EAM (force field) run on trigonal PtCu2 [P-3m1, trigonal] (remark: without LO-TO splitting) finished: maximum zone-center phonon frequency (no LO-TO splitting) = 245 cm⁻¹
DFT (LDA) run on cubic Sr3AsBr3 [Pm-3m, cubic] finished: computed lowest direct band-gap energy E_dir = 1.394 eV
r2SCAN+D3(BJ) run on rhombohedral Mg2Zn3Se5 [R3m, rhombohedral] (remark: doubtful: it includes the strain energy of another functional's geometry) finished: ΔH_f = -1.1 eV per atom
MACE-MPA-0 (machine-learned potential) run on Hg2SiSe4 [I-4] finished: ΔH_f = -0.3 eV per atom
TASK run on orthorhombic Zn2Cd2SSeTe2 [Fmm2, orthorhombic] finished: CBM effective mass = 0.16 m0
DFT-PBEsol run on orthorhombic NbZr2C [Cmcm, orthorhombic] (remark: without LO-TO splitting) finished: maximum zone-center phonon frequency (no LO-TO splitting) = 508 cm⁻¹
vdW-DF-cx run on tetragonal Zr3Sc2Zn [P4/mmm, tetragonal] finished: average DOS within approximately ±0.2 eV of the Fermi level = 1.119 states/eV per atom
r2SCAN+SOC run on rhombohedral KCa2InBr6 [R3, rhombohedral] finished: CBM effective mass = 0.75 m0
DFT-PBEsol run on hexagonal PdRh3 [P-6m2, hexagonal] finished: atomic volume = 14 Å3/atom
DFT (r2SCAN) run on Cs2ThBr2Cl3I [Fmm2] finished: atomic volume = 40 Å3/atom
HSE12s run on rhombohedral InAl3P2Sb2 [R3m, rhombohedral] finished: computed lowest direct band-gap energy E_dir = 1.160 eV
DFT (LDA) run on γ-Si3N4 [Fd-3m], +5.4% shear strain between [001] and [110] finished: computed lowest direct band-gap energy E_dir = 2.615 eV [experiment: unstrained Si3N4 (Fd-3m): band gap 4.85 eV (powder, soft X-ray emission and absorption)]
DD-r2SCANH run on MgHg2ZnTe3S [Cm] finished: computed band gap = 1.3 eV
DFT (LDA) run on orthorhombic MgCd3SeTe3 [Amm2, orthorhombic] finished: m_h* (harmonic average over directions) = 0.200 m0, isotropic shear modulus μ (Hill approximation) = 14.59 GPa, polycrystalline Young's modulus (Hill) = 39.61 GPa, Poisson's ratio from the Hill-averaged bulk and shear moduli = 0.358, polycrystalline longitudinal sound velocity = 3.468 km s⁻¹, polycrystalline transverse sound velocity = 1.632 km s⁻¹
DFT-PBEsol run on orthorhombic WV3N4 [Cmm2, orthorhombic] finished: lowest q = 0 optical phonon frequency ν_opt (minus sign if imaginary) = 237.4 cm⁻¹, EPC constant λ = 0.131, mean free path of electrons at 300 K = 17.72 nm
r2SCAN+D3(BJ) run on ThSe2Cl2 [C2/m], -1.5% biaxial strain in the (001) plane finished: a-axis lattice constant = 6.840 Å, b-axis lattice constant = 13.15 Å, unit-cell edge length c = 6.893 Å, ρ = 5.269 g cm⁻³, nearest-neighbor distance averaged over all atoms = 2.607 Å, shortest Cl–neighbor distance in the first coordination shell = 2.769 Å